{"formula": "B2 RhGa", "xc": "r2SCAN+rVV10", "atomic volume [Å³ per atom]": 13.4, "measured": "volume = 13.55 Å³/atom (diffraction)"}
{"formula": "SrWO4", "sg": "P21/c", "xc": "DFT-r2SCAN", "single-particle level of the hole polaron measured from the VBM [eV]": 2.36, "self-trapped hole (STH) binding energy [eV]": 0.939}
{"formula": "BaAc5Te8", "sg": "I-4", "xc": "r2SCAN+rVV10", "E_f [eV atom⁻¹]": -1.94}
{"formula": "Co3In2O8", "sg": "No. 12", "xc": "DFT-r2SCAN", "G-modulus [GPa]": 76, "tensile modulus [GPa]": 203}
{"formula": "CdGaSbTe", "sg": "No. 160", "xc": "r2SCANh", "E_f [eV atom⁻¹]": -0.40}
{"formula": "Sc2Pt9Sb", "sg": "P4/mmm", "xc": "r2SCAN+rVV10", "K0 [GPa]": 226}
{"formula": "alpha-SrSiO3", "sg": "C2/c", "xc": "DFT-r2SCAN", "theoretical lowest direct bandgap [eV]": 5.38}
{"formula": "GaMoO2", "sg": "No. 13", "xc": "DFT-r2SCAN", "crystal density [g cm⁻³]": 7.10, "energy relative to competing phases [meV/atom]": 257, "cohesive energy [eV atom⁻¹]": 4.97, "Fermi-level density of states [per eV per atom]": 0.23}
{"formula": "ZrAsS", "sg": "No. 129", "xc": "r2SCAN+rVV10", "G-modulus [GPa]": 44, "tensile modulus [GPa]": 119}
{"formula": "PrPt3P", "sg": "P4/nmm", "xc": "DFT-r2SCAN", "G-modulus [GPa]": 68, "tensile modulus [GPa]": 179}
{"formula": "In(SH)S", "sg": "No. 31", "xc": "r2SCAN+rVV10", "crystal density [g cm⁻³]": 4.12, "energy relative to competing phases [meV/atom]": 7, "cohesive energy [eV atom⁻¹]": 3.33}
{"formula": "TiGeTe4", "sg": "No. 10", "xc": "r2SCAN+rVV10", "magnetic moment [μB/atom]": 0.00}
{"formula": "Nb2S3", "sg": "No. 11", "xc": "DFT-r2SCAN", "E_f [eV atom⁻¹]": -1.26}
{"formula": "Ti6Ge5", "sg": "Ibam", "xc": "r2SCAN, quasi-harmonic to first order", "mean linear thermal expansion coefficient at 300 K from r2SCAN [ppm/K]": 10.3, "mean linear CTE (300–1000 K, r2SCAN) [ppm/K]": 11.0, "r2SCAN Grüneisen parameter γ at 300 K": 1.71, "constant-volume thermal pressure coefficient at 300 K from the r2SCAN functional [MPa/K]": 4.16, "axial thermal expansivity along a at T = 300 K from r²SCAN [ppm/K]": 5.8, "coefficient of thermal expansion αb in the b direction at 300 K calculated with r2SCAN [ppm/K]": 9.3}
{"formula": "PtAsSe", "sg": "No. 60", "case": "(100) slab", "xc": "band alignment (HSE06, as a correction to r2SCAN+rVV10)", "HER driving force of conduction-band electrons at pH 7 from HSE06 [eV]": -0.04, "band-edge overpotential for oxygen evolution χ(O₂) at pH 7 (HSE06) [eV]": 0.57, "minimum HSE06 band-edge margin of the lowest-energy surface for straddling the water redox potentials at neutral pH [eV]": -0.04}
{"formula": "sodium hexabromorhenate(IV)", "sg": "No. 148", "xc": "r2SCAN+rVV10", "crystal density [g cm⁻³]": 4.63, "energy relative to competing phases [meV/atom]": -19, "cohesive energy [eV atom⁻¹]": 3.17}
{"formula": "Ti6CO2", "sg": "P-31m", "case": "(10-10) surface", "xc": "DFT-r2SCAN", "electron work function [eV]": 3.16}
{"formula": "Hf3SnO8", "sg": "P-1", "case": "(11-2) surface, against: GaAs", "xc": "band alignment (HSE06, as a correction to r2SCAN)", "barrier height for electron injection from GaAs (HSE06) [eV]": 1.06, "HSE06 valence band offset (hole barrier) from GaAs [eV]": 2.58, "limiting energy barrier from GaAs at the lowest-energy facet with the HSE06 hybrid functional [eV]": 1.06}
{"formula": "Hf7N8", "sg": "No. 2", "xc": "DFT-r2SCAN", "elongation of the Wulff shape": 1.01, "flatness of the equilibrium crystal habit": 1.04, "proportion of the equilibrium particle surface occupied by the dominant facet type [%]": 31, "area-averaged γ of the equilibrium crystal shape (ECS) [J m-2]": 1.651, "formation energy E_f of 5 nm NPs [eV atom⁻¹]": -1.757, "sphericity Ψ of the equilibrium particle shape": 0.83}
{"formula": "Ni2O(PO4)", "sg": "No. 62", "case": "(100) slab", "xc": "DFT-r2SCAN", "electron work function [eV]": 7.49}
{"formula": "MgAl2GeN4", "sg": "No. 7", "xc": "derived from a search for surface states (r2SCAN)", "fraction of the bulk semilocal band gap retained at the surface [%]": 71}
{"formula": "ZrMn6Si6", "sg": "P6/mmm", "xc": "DFT-r2SCAN", "crystal density [g cm⁻³]": 5.80, "energy relative to competing phases [meV/atom]": 3, "cohesive energy [eV atom⁻¹]": 4.52, "Fermi-level density of states [per eV per atom]": 0.23}
{"formula": "MoSi2-type Zr2Pd", "sg": "No. 139", "case": "(001) slab", "xc": "DFT-r2SCAN", "specific surface energy [J m-2]": 1.67}
{"formula": "Cu5Ge2", "sg": "No. 63", "case": "F_i defect", "xc": "DFT-r2SCAN", "remark": "with the framework broken", "binding energy of an extra fluorine atom to the host lattice [eV]": 1.46}
{"formula": "barium trisulfide", "sg": "No. 113", "xc": "DFT-HSE06", "theoretical band gap Eg [eV]": 2.49, "measured": "BaS3 (P-421m): band gap = 2.51 eV (nanostructure, diffuse reflectance)"}
{"formula": "TcSi7O16", "sg": "No. 1", "xc": "DFT-r2SCAN", "remark": "the magnetic order is undecided", "magnetic moment [μB/atom]": 0.04}
{"formula": "CaPdCd2", "sg": "No. 62", "case": "neutral V_Ca defect, μ_Ca at the Ca-rich limit", "xc": "DFT-r2SCAN", "E_form [eV]": 2.34}
{"formula": "LaIr2Al9", "sg": "No. 141", "case": "(210) slab", "xc": "DFT-r2SCAN", "electron work function [eV]": 4.21}
{"formula": "Rh4Ga13", "sg": "No. 12", "case": "(11-1) slab", "xc": "DFT-r2SCAN", "remark": "perhaps lowered by a distortion", "specific surface energy [J m-2]": 0.64}
{"formula": "Mg5ZrPd6", "sg": "No. 71", "case": "(001) slab", "xc": "DFT-r2SCAN", "electron work function [eV]": 4.06}
{"formula": "Ni5GeSe2", "sg": "No. 139", "xc": "DFT-r2SCAN", "G-modulus [GPa]": 33, "tensile modulus [GPa]": 78}
{"formula": "YNiCuSi2", "sg": "No. 119", "case": "(112) slab, nonmagnetic calculation", "xc": "DFT-r2SCAN", "specific surface energy [J m-2]": 1.66}